DFT results

compound & symmetry & system & functional & remark & result & expt. \\
\hline
Ni2 O6 Sn1 Zr1 & R3 & ferromagnetic (0001) sheets with alternating magnetization & DFT (PBEsol) & - & total magnetic moment per atom 0.0 Bohr magnetons per atom & - \\
Mg3 Pt2 Sn2 & R-3m & - & PET-OMat-S (machine-learned potential) & - & elastic stiffness constant C$_{11}$ 136.0 GPa; elastic stiffness constant C$_{12}$ 119.0 GPa; elastic stiffness constant C$_{13}$ 46.34 GPa; elastic stiffness constant C$_{33}$ 105.8 GPa; elastic stiffness constant C$_{44}$ 12.89 GPa & - \\
beta-HgI$_2$ & - & - & PET-OMat-S+D3(BJ) (machine-learned potential) & - & atomic volume 39 Å3/atom & volume 40.75 Å³/atom (diffraction) \\
Mo5 Ta1 Ti1 W1 & I4mm & - & optPBE-vdW & - & electronic DOS in a window of about ±0.2 eV centered on the Fermi energy 0.566 states/eV per atom & - \\
wurtzite LiBr & - & under an applied pressure of 4.5 GPa & DFT (r2SCAN) & - & atomic volume 22 Å3/atom & LiBr (Fm-3m) at ambient pressure: volume 20.81 Å³/atom (diffraction) \\
Al1 La1 Se2 & Cm & under an applied pressure of 3 GPa & G0W0+BSE & - & median photon energy hν for optical transitions 3.403 eV & - \\
La4 Sb1 Te3 & Cmmm & - & PET-MAD-S 1.6 (machine-learned potential) & - & VRH shear modulus G 23.30 GPa; Young's modulus (Voigt–Reuss–Hill average) 61.17 GPa; Poisson's ratio (Hill) 0.313; longitudinal wave velocity of the polycrystalline aggregate 3.643 km s⁻¹; transverse wave speed c$_T$ in a polycrystalline solid 1.902 km s⁻¹; Debye temperature from elastic wave velocities 195.2 K & - \\
C1 Y5 & R-3m & +2.4% strain applied along the [1-100] axis & DFT (r2SCAN) & - & avg. transverse strain ε$_T$ -0.555 % & - \\
Cu2 Nb1 & Immm & - & PET-OMat-S (machine-learned potential) & doubtful: it relaxed to a cell whose proportions differ from the given one's by over 8%; without LO-TO splitting & highest phonon wavenumber at q = 0 (without LO–TO splitting) 227 cm^-1 & - \\
Ag4 Al1 Sc5 & P4/mmm & - & DFT (r2SCAN) & - & electronic DOS in a window of about ±0.2 eV centered on the Fermi energy 0.666 states/eV per atom; VRH shear modulus G 36.35 GPa; Young's modulus (Voigt–Reuss–Hill average) 95.75 GPa; elastic stiffness constant C$_{11}$ 113.5 GPa; elastic stiffness constant C$_{12}$ 71.27 GPa; elastic stiffness constant C$_{13}$ 75.30 GPa & - \\
W3GeSi5 & I4mm & - & DFT (r2SCAN) & - & atomic volume 14 Å3/atom & - \\
Ag2 Cd1 Ge1 S3 Te1 & Pc & - & optB88-vdW & - & calculated electronic band gap 0.5 eV & - \\
Fe1 Rh1 Sn2 Sr2 & P-4m2 & - & DFT (r2SCAN) & not the ground state & calculated electronic band gap 0.0 eV & - \\
CuAlTe2 & Fdd2 & - & MACE-MPA-0 (machine-learned potential) & - & atomic volume 28 Å3/atom & - \\
Mg3 Mo1 N4 & Pmn2$_1$ & - & MS-B86bl & doubtful & conduction-band effective mass 2.06 mₑ & - \\
Au2 Ge1 La1 Sb1 & P4/nmm & - & WC & - & electronic DOS in a window of about ±0.2 eV centered on the Fermi energy 0.322 states/eV per atom & - \\